Computed values

With r²SCAN, we obtain for La₂MnRh₂ (space group Immm) a maximum spin moment within an atomic sphere of 3.90 μB.
Calculations on KBa₄U₃O₁₂ (space group Im3̄m) with HSE06 yield a maximum magnitude of the atomic-sphere moment μ(U) of 0.81 μB.
Calculations on TaSnSb (space group Fddd) with r²SCAN yield an electric field gradient Vzz at Ta of -24.5 ×10²¹ V/m², a tantalum electric field gradient (EFG) asymmetry parameter of 0.49, a modulus of the tantalum nuclear quadrupole coupling e²Qq/h of 1882 MHz, a highest-frequency Ta NQR line of 393 MHz, an electric field gradient Vzz at Sn of -24.1 ×10²¹ V/m² and a tin electric field gradient (EFG) asymmetry parameter of 0.38.
Calculations on Ti3PdZn2 (space group Pmmm) with r²SCAN yield a maximum spin moment within an atomic sphere of 0.74 μB.
Calculations on PdZnIn (space group Cmcm) with r²SCAN yield a 4d-projected electron count per Pd site in the occupied bands of 9.4, an EF-referenced center of mass of the occupied Pd 4d partial DOS of -3.45 eV, a 3d-projected electron count per Zn site in the occupied bands of 10, an EF-referenced center of mass of the occupied Zn 3d partial DOS of -7.60 eV, a 5s-projected electron count per In site in the occupied bands of 1.3 and an EF-referenced center of mass of the occupied In 5s partial DOS of -5.62 eV.
With r²SCAN, we obtain for Y₄MgIr (space group F4̄3m) an Im ε_inter at ħω = 3 eV of 9.5 and an Im ε_inter at ħω = 5 eV of 5.0.
Calculations on Ru(SO₄)₂ (space group C2/m) with r2SCAN+rVV10 yield a B/G of 1.82, a compressional wave velocity of 3.53 km/s, a transverse wave speed cT of 1.99 km/s, a Debye velocity of 2.21 km/s, a characteristic Debye temperature Θ of 282 K and a κL,min of 0.77 W/(m·K).
In experiments on HfSi2 (Cmcm), the plasma energy is 1.5 eV (Drude parameters from optical data collated by Nava et al.). With r²SCAN, we obtain for C49 HfSi₂ an unscreened intraband plasma energy of 3.96 eV, a smallest principal value of unscreened ħω_p of 2.70 eV, a lowest bulk plasmon energy of 19.01 eV, a solar absorptivity of the opaque material of 46 %, a daylight transmittance of a 10 nm film of 18 % and an energy width ΔE of the hyperbolic window of 0.00 eV.
Calculations on Mg3MnO4 (space group Pm-3m) with r2SCAN+U yield a valence-band separation Ev1 − Ev2 within the VBM spin channel of 0.00 eV.
With r2SCAN+rVV10, we obtain for Cs₂Sc₂TiSe₆ (space group C2/m) an electric field gradient Vzz at Cs of -14.4 ×10²¹ V/m², a cesium electric field gradient (EFG) asymmetry parameter of 0.07, a modulus of the cesium nuclear quadrupole coupling e²Qq/h of 1.19 MHz, a highest-frequency Cs NQR line of 0.255 MHz, an electric field gradient Vzz at Sc of -0.184 ×10²¹ V/m² and a scandium electric field gradient (EFG) asymmetry parameter of 0.50.
Calculations on SrZnSnF₆ (space group P312) with r2SCAN shifted to the HSE06 gap yield a n(0) of 1.63, a high-frequency dielectric constant of 2.66, a refractive index at a wavelength of 589 nm of 1.66, a birefringence in the long-wavelength limit of 0.016, a birefringence at 589 nm of 0.015 and an Abbe number of 29.
Calculations on ilmenite-type ZnTiO₃ with r²SCAN yield a modulus of the titanium nuclear quadrupole coupling e²Qq/h of 17.0 MHz, a highest-frequency Ti NQR line of 3.63 MHz, an electric field gradient Vzz at O of -2.90 ×10²¹ V/m², an oxygen electric field gradient (EFG) asymmetry parameter of 0.98, a modulus of the oxygen nuclear quadrupole coupling e²Qq/h of 1.80 MHz and a highest-frequency O NQR line of 0.477 MHz.
When LiBO2 (P21/c) is measured, the density is 2.18 g/cm³. Calculations on LiBO2 (space group P21/c) with r²SCAN yield a shear modulus μ of 36.7 GPa, an E-modulus of 91.9 GPa, a Poisson ratio of 0.25, a theoretical density of 2.24 g/cm^3, an incompressibility K of 33.9 GPa and a universal elastic anisotropy index of 12.
With r²SCAN, we obtain for Ca₂Mg₃Pd₄ (space group Cmce) a real part of the relative permittivity at 633 nm of -9.5 and an optical dielectric constant (imaginary part, 633 nm) of 11.
Calculations on SO₃ (space group P2₁/c) with r2SCAN+rVV10 yield an electron density-of-states effective mass of 0.80 m₀, a conduction-band effective DOS at 300 K of 1.8e+19 cm^-3, an energy difference between the first and second conduction bands of 0.70 eV, a hole effective mass mh* of 4.9 m₀, a density of states effective mass of holes of 4.7 m₀ and an effective density of states at the valence band edge at 300 K of 2.6e+20 cm^-3.
With r²SCAN, we obtain for 151Eu Mössbauer spectroscopy of LiEuO₂ (space group Pnma) a chemical isomer shift of europium with respect to EuF₃ of 2.0 mm/s.
Calculations on Fe₄Al₂C (space group I4₁/amd) with r²SCAN yield a shear modulus μ of 85.7 GPa, an E-modulus of 217 GPa, a Poisson ratio of 0.27, a theoretical density of 6.06 g/cm^3, an incompressibility K of 154 GPa and a universal elastic anisotropy index of 0.54.
With r²SCAN, we obtain for Bi₆SbO₁₂ (space group R3̄) an energy width ΔE of the hyperbolic window of 0.00 eV and an average imaginary part of the interband relative permittivity (800–2500 nm) of 1.7.
Calculations on K2PbNpSe4 (space group P2/m) with r2SCAN+rVV10 yield a formation energy of -1.40 eV per atom.
With r²SCAN, we obtain for NaBa4B10O18ClF2 (space group P21/c) an avg. Bader vol. (Na) of 8.2 Å^3, an avg. Bader vol. (Ba) of 24.6 Å^3, an avg. Bader vol. (B) of 1.3 Å^3, an avg. Bader vol. (O) of 14.1 Å^3, an avg. Bader vol. (Cl) of 35.5 Å^3 and an avg. Bader vol. (F) of 15.8 Å^3.
With r²SCAN, we obtain for BaIrIn (space group C2/m) an Im ε_inter at ħω = 3 eV of 12 and an Im ε_inter at ħω = 5 eV of 5.9.
With r2SCAN+U, we obtain for Ba₂HfVO₆ (space group I4/mmm) an elastic stiffness C11 of 303 GPa, an elastic stiffness C12 of 82.9 GPa, an elastic stiffness C13 of 103 GPa, an elastic stiffness C33 of 356 GPa, an elastic stiffness C44 of 102 GPa and an elastic stiffness C66 of 108 GPa.
With r2SCAN+SOC, we obtain for LaRuH5 (space group Immm) a r2SCAN Eg w/ SOC of 0.54 eV.
Calculations on Ta₁₄NbSn (space group Cmmm) with r²SCAN yield a DOS(EF) (with SOC) of 1.14 per eV per atom.